r²SCAN+D4 predicts that trigonal AlGeSe$_{3}$ (0001) in P$\bar{3}$1m, trigonal has a specific surface energy of 0.11 J m-2.
r²SCAN+rVV10 gives monoclinic Sr$_{7}$Au$_{5}$ in C2/m, monoclinic a shear modulus of 13 GPa and a Young's modulus of elasticity of 34 GPa.
r2SCAN meta-GGA predicts that tetragonal Hf$_{4}$ZrC$_{5}$ (310) in I4/m, tetragonal has a work function of 4.13 eV.
r²SCAN+rVV10 predicts that trigonal Cs$_{3}$LaSb$_{2}$O$_{6}$ in P$\bar{3}$m1, trigonal has a BTE-calculated LTC along the a axis at 300 K using r2SCAN of 2.41 W m⁻¹ K⁻¹, a b-axis lattice thermal conductivity at 300 K from the Boltzmann transport equation with r2SCAN of 2.41 W m⁻¹ K⁻¹, a κ$_{L}$,c(300 K) from DFT (r2SCAN) + phonon BTE of 1.20 W m⁻¹ K⁻¹, a phonon MFP at 50% of cumulative κ$_{L}$ at 300 K from the Boltzmann transport equation with r2SCAN of 34.4 nm, a r2SCAN-BTE orientationally averaged lattice thermal conductivity at 300 K in the isotopically pure limit of 2.01 W m⁻¹ K⁻¹ and a proportion of heat-carrying phonon scattering due to four-phonon interactions in an r2SCAN BTE calculation at 300 K of 10.3 %.
Experimentally, MnCr2O4 (Fd-3m) has a volume of 10.72 Å³/atom (diffraction). r²SCAN+U+rVV10 gives spinel MnCr$_{2}$O$_{4}$ a V/N of 10.7 Å³/atom.
r2SCAN meta-GGA gives rhombohedral BaHgO$_{2}$ in R$\bar{3}$m, rhombohedral a ΔH$_{f}$ of -1.78 eV per atom.
Boltzmann equation in r²SCAN+rVV10 gives orthorhombic MgZnSe$_{2}$ in Pmn2$_{1}$, orthorhombic a fraction of the phonon thermal conductivity carried by interband tunneling at 300 K (r2SCAN BTE) of 1.00 %, a ratio of maximum to minimum directional lattice thermal conductivity at 300 K from the Boltzmann transport equation with the r2SCAN functional of 1.15, a lowest directional κ$_{L}$ at 300 K (r2SCAN, phonon BTE) of 12.08 W m⁻¹ K⁻¹, a mean fractional phonon linewidth at T = 300 K from r²SCAN Boltzmann transport calculations of 0.80 % and a mean phonon thermal conductivity κ$_{ph}$ at 300 K calculated using r2SCAN with van der Waals corrections of 12.8 W m⁻¹ K⁻¹.
r²SCAN+rVV10 gives stannite Cu$_{2}$BeSnS$_{4}$ (111) (remark: may be polar) a specific surface energy of 0.70 J m-2.
DD-RSH-CAM with spin-orbit coupling predicts that rhombohedral MgHgTe$_{2}$ in R3m, rhombohedral has a computed minimum direct energy gap less the fundamental gap with the dielectric-dependent range-separated hybrid DD-RSH-CAM of 0.00 eV.
isotropic Eliashberg theory in PBEsol predicts that trigonal ScHf$_{2}$N$_{3}$ in P$\bar{3}$m1, trigonal has an isotropic Migdal–Eliashberg critical temperature of 2.1 K.
r²SCAN+rVV10 gives monoclinic La$_{4}$Cu$_{2}$O in C2/m, monoclinic (remark: the magnetic order is undecided) a largest atom-resolved magnetic moment of 0.05 Bohr magnetons, a magnetization of 0.03 T and a magnitude of the spin polarization at the Fermi level of 17 %.
DFT-LDA gives GaCr4Se8 in F-43m a TDDFT reflectance at 58.4 nm of 7.7 %, a TDDFT reflectance at 30.4 nm of 0.13 %, a TDDFT absorption depth at 58.4 nm of 17.5 nm and a TDDFT absorption depth at 30.4 nm of 128.9 nm.
HSE06 hybrid DFT gives orthorhombic Mg$_{2}$ZnSeS$_{2}$ in Cmc2$_{1}$, orthorhombic a computed smallest direct gap of 3.81 eV.
r2SCAN meta-GGA gives monoclinic TiMo(PO$_{4}$)$_{3}$ in Cc, monoclinic a theoretical density of 3.06 g/cm3, an energy above the lowest-energy combination of other phases of 22 meV per atom and an E$_{coh}$ of 5.69 eV per atom.
Boltzmann equation in r²SCAN+U gives monoclinic Cd$_{2}$Mn$_{3}$O$_{8}$ in C2/m, monoclinic (temperature: 300) (remark: without scattering by spins) an average lattice thermal conductivity at 300 K from the Boltzmann transport equation with r2SCAN+U of 10.24 W m⁻¹ K⁻¹, a lowest directional κ$_{L}$ at 300 K (r²SCAN+U) of 8.42 W m⁻¹ K⁻¹ and a lattice thermal conductivity anisotropy κ$_{max}$/κ$_{min}$ at 300 K (r2SCAN+U, BTE) of 1.46.
r²SCANh predicts that cubic Ba$_{2}$BiScO$_{6}$ in Fm$\bar{3}$m, cubic has an electronic part of the relative permittivity (ε$_{el}$) of 4.36, a wavenumber of the lowest optical phonon at the Γ point of 51 1/cm and a frequency of the highest optical mode at the Γ point (LO–TO splitting included) of 731 1/cm.
a thermal average over PBEsol's bands (fitted to HSE06's, with spin-orbit coupling) gives tetragonal AgCd$_{2}$AlTe$_{4}$ in I$\bar{4}$, tetragonal (carriers: electrons) an electron conductivity effective mass (HSE06) of 0.127 m_e.
r²SCAN+D4 predicts that rhombohedral Bi$_{3}$AsS$_{3}$ in R3m, rhombohedral has a V/N of 28.3 Å³/atom.
r2SCAN meta-GGA predicts that cubic Y$_{2}$V$_{2}$O$_{7}$ in Fd$\bar{3}$m, cubic has a ΔH$_{f}$ of -3.25 eV per atom.
r²SCAN+rVV10 gives Nb2O2(Se2O5)(SeO3)2 in Pc a theoretical density of 4.40 g/cm3, an energy above the lowest-energy combination of other phases of -14 meV per atom and an E$_{coh}$ of 4.80 eV per atom.
r2SCAN meta-GGA gives rhombohedral Sc$_{2}$Ni$_{3}$Be (02$\bar{2}$1) in R$\bar{3}$m, rhombohedral (spin polarisation off) a work function of 3.89 eV.
Boltzmann equation in the hybrid HSE06 gives Mg2GeO4 in Fd-3m a relative coherence contribution to the lattice thermal conductivity at 300 K (BTE, HSE06) of 2.25 %, a lattice thermal conductivity anisotropy ratio κ$_{max}$/κ$_{min}$ at 300 K (BTE, HSE06) of 1.00, a phonon thermal conductivity κ$_{ph}$ at 300 K in the direction of poorest heat conduction, calculated with HSE06 of 31.2 W m⁻¹ K⁻¹, a phonon ⟨Γ/ω⟩ at 300 K (HSE06, BTE) of 0.87 % and an orientationally averaged κ$_{ph}$ at T = 300 K from the BTE with HSE06 force constants of 31.18 W m⁻¹ K⁻¹.
r2SCAN meta-GGA predicts that tetragonal LaZnSbO in P4/nmm, tetragonal has a shear modulus of 27 GPa and a Young's modulus of elasticity of 72 GPa.
HSE06+D3 gives ZrSnO3 in R-3 a computed smallest direct gap of 3.70 eV, a theoretical density of 5.16 g/cm3 and an energy above the lowest-energy combination of other phases of 187 meV per atom.